Simulation summary

| Formula | Symmetry | Functional | Volume [Å^3/atom] | measured |
|---|---|---|---|---|
| hexagonal InP | P-6m2, no. 187 | DFT-PBEsol | 21.0 | InP (F-43m): volume = 25.03 Å³/atom (diffraction) |